At the PBE level, VAu2CS in P-6m2 (on the lattice of Tl2VCS) shows a mean nearest-neighbour distance of 2.474 Å and an average distance from the Au site to its 4 nearest neighbors of 2.791 Å.
At the PET-OMat-S (machine-learned potential) level, α-quartz SiO2 in P3121 shows a Voigt–Reuss–Hill shear modulus of 42.82 GPa, a Young's modulus E in the Hill approximation of 93.74 GPa, an elastic constant C11 of 88.75 GPa, an elastic constant C12 of 7.16 GPa, an elastic constant C13 of 15.03 GPa and an elastic constant C33 of 95.92 GPa. Experimentally, SiO2 (P3121) has a shear modulus of 44.3 GPa (295 K, Voigt-Reuss-Hill average of measured elastic constants), a Young's modulus of 76 GPa (quartz, single crystal, whisker, tensile along whisker axis), a C11 of 86.8 GPa (quartz, trigonal, single crystal, 298 K), a C12 of 7 GPa (quartz, single crystal, 293 K), a C13 of 12 GPa (α-quartz, single crystal, 293 K, ultrasonic) and a C33 of 107.2 GPa (alpha quartz, single crystal).
According to MACE-MPA-0 (machine-learned potential), CoRu in P3m1 has a cell volume per atom of 12.6 Å³ per atom.
According to PBEsol, Ru2PdNiSi8 in P2/m has a formation energy from the elements of -0.38 eV per atom.
According to PET-OMat-S (machine-learned potential), cubic zinc(II) sulfide (+3% biaxial strain in the (001) plane, other dimensions held) has a strain energy E_s of 16.28 meV per atom and a mean in-plane stress σ_∥ (positive = tensile) of 4.023 GPa.
At the WC level, YLa3O6 in Cm (remark: doubtful: it includes the strain energy of another functional's geometry) shows a formation energy from the elements of -3.47 eV per atom.
At the PBEsol level, Pt3TiSi3Ge in Pm shows a cell volume per atom of 15.4 Å³ per atom.
At the PBEsol level, InAg2Sb in I4/mmm (at 4 GPa) shows a cell volume per atom of 19.9 Å³ per atom.